First-principles data

We ran PBEsol on Mn3O4 in Fd-3m (at 8 GPa) and found that its net magnetization is 0.13 μB/atom. When Mn3O4 (I41/amd) at ambient pressure is measured, the saturation moment per atom is 0.267 μB (in a field of 10 kOe).
We ran LDA on cubic cobalt zirconium hexafluoride (+2% biaxial strain in the (110) plane) and found that its net magnetization is 0.38 μB/atom.
When ZrMo2O8 in C2/c (-3% biaxial strain in the (010) plane) is calculated with PBE, the m_h* (harmonic average over directions) is 1.886 mₑ and the average in-plane normal stress (+ tensile, − compressive) is -3.997 GPa.
We ran GW (G0W0@PBE) on epsilon-iron monosilicide in No. 198 (at 6 GPa) (remark: doubtful: the step to a band edge, which was taken from another method's bands, may not hold here) and found that its calculated energy gap is 0.18 eV. When FeSi (B20 cubic chiral, P213) at ambient pressure is measured, the band gap is 0.06 eV (single crystal, electrical resistivity).
When B2 MgPd is calculated with SevenNet-0 (machine-learned potential), the incompressibility is 93 GPa.
When sphalerite zinc telluride (-1.6% uniaxial strain along [001]) is calculated with PBE, the calculated density is 5.456 g/cm3, the mean nearest-neighbour distance is 2.672 Å, the d_min(Te–first shell) is 2.672 Å, the distance from Te to its farthest first-shell neighbor is 2.672 Å and the mean transverse strain ε_trans is 0.570 %. As measured, unstrained ZnTe (F-43m) has a density of 5.54 g/cm³ (286 K).
When rhombohedral BaTiO3 in R3m (-1.5% biaxial strain in the (0001) plane) is calculated with PBE, the volume is 13.2 Å3/atom. In experiments on unstrained BaTiO3 (R3m), the volume is 12.83 Å³/atom (diffraction).
When face-centered cubic palladium is calculated with GFN1-xTB (tight binding), the volume is 15.8 Å3/atom. When it is measured, the volume is 14.75 Å³/atom (diffraction).
We ran r2SCAN on NbCrC in No. 129 and found that its formation energy from the elements is -0.36 eV per atom.
When a 2D slab of MoTe4Br (-1% uniaxial strain in its plane, at right angles to a shortest lattice vector) is calculated with PBEsol, the calculated energy gap is 0.96 eV.
We ran PBEsol on ilmenite-type magnesium metastannate (+0.75% uniaxial strain along [0001]) and found that its calculated lowest direct band-gap energy E_dir is 2.904 eV.
We ran r2SCAN on MnCoSb6 in No. 12 and found that its electronic density of states near the Fermi level (within about 0.4 eV) is 0.336 states/eV per atom, its spin polarization near the Fermi level is -74.55 % and its highest spin moment of any atom is 2.592 μ_B.
When CuGaW2O8 in No. 3 is calculated with RPBE (remark: doubtful), the m_h* (harmonic average over directions) is 3.442 mₑ.
We ran PBE on Tl2LiInCl6 in P-3m1 (at 4 GPa) and found that its relative volume variation is -18.25 %.
We ran PBE on a 2D slab of germanium and found that its average two-dimensional elastic modulus E_2D is 48.06 N/m.
We ran HSE06@PBE on a 2D slab of SnSSe (+2.25% uniaxial strain in its plane, at right angles to a shortest lattice vector) and found that its calculated lowest direct band-gap energy E_dir is 1.634 eV.
When Hf3Si3N8 in No. 44 (at 8 GPa) is calculated with PBEsol, the CBM effective mass is 0.71 mₑ.
When Ga3AlO6 in R3 (+1.6% biaxial strain in the (0001) plane, other dimensions held) is calculated with RPBE, the calculated lowest direct band-gap energy E_dir is 3.339 eV. Experiment gives Al0.5Ga1.5O3 (alloy, monoclinic beta, C2/m) a band gap of 5.15 eV (film, XPS energy loss onset).
We ran PBEsol on D019 V3Sn in No. 194 (at 8 GPa) and found that its calculated energy gap is 0.00 eV. When V3Sn (Pm-3n) at ambient pressure is measured, the band gap is 0 eV (a metal, no gap).
When Ni2AuAlSb2 in No. 160 (-3.6% biaxial strain in the (0001) plane) is calculated with PBE, the electronic density of states near the Fermi level (within about 0.2 eV) is 0.366 states/eV per atom.
We ran GFN1-xTB (tight binding) on In3Al2As5 in No. 160 (+1% biaxial strain in the (0001) plane) and found that its volume is 25.2 Å3/atom.
We ran r2SCAN on chernovite-(Y) (yttrium orthoarsenate) (+1.6% uniaxial strain along [100]) and found that its calculated lowest direct band-gap energy E_dir is 4.684 eV.
When La2YLuO6 in No. 6 (-1.5% uniaxial strain along [100]) is calculated with PBE, the volume is 14.8 Å3/atom.
We ran r2SCAN on Li2FeCr3O8 in Cc and found that its net magnetization is 0.14 μB/atom.
We ran LDA on Al4P2AsSb in No. 25 (-1.5% uniaxial strain along [001]) and found that its calculated energy gap is 0.56 eV.
We ran r2SCAN on W3Ru in No. 10 (+3.6% shear strain between [010] and [100]) and found that its calculated energy gap is 0.00 eV.
When Hf4MoN5 in No. 166 is calculated with PBEsol, the electronic density of states near the Fermi level (within about 0.2 eV) is 0.406 states/eV per atom.
When TaNbP2 in No. 44 (-3% biaxial strain in the (010) plane) is calculated with PBEsol, the calculated energy gap is 0.00 eV.
When dimagnesium silicate in No. 227 is calculated with HSE06+D3(BJ), the calculated energy gap is 6.62 eV. As measured, Mg2SiO4 (forsterite, Pnma) has a band gap of 8.8 eV.
When MnB2 in P6/mmm is calculated with PBE (remark: not the ground state), the electronic density of states near the Fermi level (within about 0.2 eV) is 0.317 states/eV per atom, the mean Fermi velocity ⟨v_F⟩ is 4.838 10⁵ m/s, the spin polarization near the Fermi level is 0.21 % and the highest spin moment of any atom is 1.790 μ_B. When MnB2 (P6/mmm) is measured, the ordered moment is 2.6 μB (powder, for Mn, neutron diffraction).
We ran PBE on B2 HfRu and found that its electronic density of states near the Fermi level (within about 0.2 eV) is 0.232 states/eV per atom, its mean Fermi velocity ⟨v_F⟩ is 6.851 10⁵ m/s, its polycrystalline shear modulus in the Voigt-Reuss-Hill approximation is 96.18 GPa, its Young's modulus (Voigt–Reuss–Hill average) is 249.0 GPa, its elastic tensor component C11 is 376.0 GPa and its elastic tensor component C12 is 114.5 GPa.
When AlYO3 in No. 156 is calculated with HSE06@PBE, the calculated energy gap is 4.62 eV.